SevenNet-0 (machine-learned potential) run on orthorhombic SnHgCuAgSe4 [Aem2] finished: shear modulus (Hill average) = 7.90 GPa, Young's modulus (Hill average) = 22.37 GPa, highest zone-centre vibration of the computed cell = 216.9 cm⁻¹, energy relative to the I-4 order = 37.14 meV/atom, Poisson's ratio (Hill average) = 0.415, longitudinal speed of sound in a polycrystal = 2.994 km/s
r2SCAN run on Nb4Ni3PtSi8 [I-42m] finished: volume = 14.1 Å³ per atom
HSE06 run on monoclinic CdZnCs4Sb2H2 [Pm], +0.5% uniaxial strain along [001] finished: calculated smallest direct gap = 1.901 eV
PBE0 run on orthorhombic ZnSiO3 [Cmcm] finished: calculated smallest direct gap = 5.848 eV, median energy of the optical transitions = 14.65 eV
HSE06 run on cubic Al4As3N [Pm-3m], on the lattice of Ga4As3N (remark: doubtful) finished: density of states within about 0.2 eV of the Fermi level = 0.232 states/eV per atom
PBEsol run on SnWS4 [P-4m2], on the lattice of TiSnS4 finished: density of states within about 0.4 eV of the Fermi level = 0.358 states/eV per atom
r2SCAN run on CdSe [P42/mnm] finished: volume = 30.4 Å³ per atom [experiment: CdSe (P63mc): volume 28.05 Å³/atom (diffraction)]
BEEF-vdW run on AgAu8In3 [R3m] (remark: doubtful: it includes the strain energy of another functional's geometry) finished: energy of formation = -0.01 eV per atom
r2SCAN run on In3GaP4 [I-42m] finished: volume = 24.2 Å³ per atom
r2SCAN run on orthorhombic HgBeGe2P4 [Aem2] finished: volume = 19.9 Å³ per atom
HSE06+D3(BJ) run on monoclinic C7H10O5 [P21], at 3 GPa (remark: doubtful) finished: hole mass (harmonic mean over directions) = 5.571 m_e
r2SCAN run on tetragonal InPd6Cr [P4/mmm], +0.5% uniaxial strain along [100] finished: net moment = 0.00 μB per atom